tetragonal Sc6Co2Ni3Pt (I4mm) by HISS -> calculated bandgap energy 0.0 eV
tetragonal Y6Co4NiPd (I4/mmm) by optB88-vdW -> calculated bandgap energy 0.0 eV
trigonal ZrAs2O6F2 (P-3m1), under an applied pressure of 2 GPa by r²SCAN+rVV10 -> calculated bandgap energy 4.5 eV
α-AgAlO2, +1.6% (10-10) biaxial strain by HSE06 hybrid DFT -> calculated bandgap energy 2.6 eV [measured: unstrained AgAlO2 (3-layer polytype, R-3m): band gap 3.2 eV (powder, diffuse reflectance)]
orthorhombic B3NP2 (Imm2), uniaxial strain ∥ [001]: +3.6%, transverse dimensions constant by HSE06 hybrid DFT -> calculated bandgap energy 1.6 eV
Ba2SiO4 (Fddd) by r2SCAN meta-GGA -> calculated bandgap energy 4.6 eV
tetragonal Mg3Cd3Zn2O8 (P4mm) by HSE06 hybrid DFT -> calculated bandgap energy 1.5 eV
hexagonal NaCaCO3F (P-6m2) by AM05 -> calculated bandgap energy 4.0 eV
hexagonal YAgP (P-6m2) by HSE06 hybrid DFT -> calculated bandgap energy 0.0 eV
CsNaH2I4 (I422) by SOGGA11-X -> calculated bandgap energy 5.4 eV
tetragonal LaAuZn2Ge (I4mm) by OFR2 -> calculated bandgap energy 0.0 eV
triclinic Nb3VSe10 (P1) by DFT-LDA -> calculated bandgap energy 0.0 eV